Computed values

Formula; Space group; Method; Result; experiment
LaMoO3; Pnma; hybrid DFT (HSE06); "calculated least direct gap 2.59 eV; density 7.16 g/cm³; energy above competing phases 46 meV/atom"; -
YAgHg2F8; I-4m2; hybrid DFT (HSE06); calculated band gap 2.39 eV; -
pyrochlore Bi2Ru2O7 (110) surface; -; DFT (r2SCAN); surface energy 0.98 J/m²; -
V2SiO4; Fd-3m; DFT (HSE06); band gap of the HSE06 run from which G0W0 starts 3.09 eV; -
FeSi-type RuGe; -; hybrid DFT (HSE06); calculated least direct gap 0.70 eV; band gap = 0.15 eV (B20 cubic, ceramic, electrical resistivity)
Cs3AsS4; I-43m; r2SCAN+rVV10; net magnetic moment 0.00 μB per atom; -
Hf5CuSn3 (11-22) surface; P63/mcm; DFT (r2SCAN); surface energy 1.64 J/m²; -
zinc blende InP; -; r2SCAN+rVV10; bulk modulus 71 GPa; bulk modulus = 71.1 GPa (zincblende, single crystal, 300 K, from measured elastic constants, ultrasonic wave velocities)